Computed values

compound, symmetry, system, experimental value, functional, remark, work function [eV]
rhodium metal(110), -, 13.4 Å film, work function 4.8 eV ((110) face), PBEsol, -, 4.8
SrGe2, P-3m1, "(11-20) surface, 4.1 Å film", -, LDA, -, 3.8
ZrTaN2(11-20), P-6m2, 4.6 Å film, -, PBE, -, 3.8
ZrTiN2(110), P4/mmm, 8.8 Å film, -, PBEsol, -, 2.4
distrontium cuprate(001), Immm, 18.8 Å film, -, PBEsol, -, 2.1
RuO2, I41/amd, "(110) surface, 4.0 Å film", "RuO2 (tetragonal, P42/mnm): work function 5.2 eV", PBEsol, -, 4.6
Au2CuSn3, P-3m1, "(10-10) surface, 3.7 Å film", -, vdW-DF-cx, -, 4.3
ZrPtSe2Te2, -, "Bi-for-Te substitution (BiTe) (next to 2 Pt and 1 Zr) in a sheet, 25% Bi", -, PBE, doubtful, 4.9
Pt2NiCd(010), C2/m, 5.5 Å film, -, PBE, -, 4.6
HfSeTe, P3m1, "free-standing 2D crystal, 3 layers", -, LDA, doubtful, 5.2
NiZnGaBi(11-20), P3m1, 8.1 Å film, -, LDA, -, 4.5
Ni2TlSe2, I4/mmm, "(101) surface, 11.0 Å film", -, PBE, -, 4.8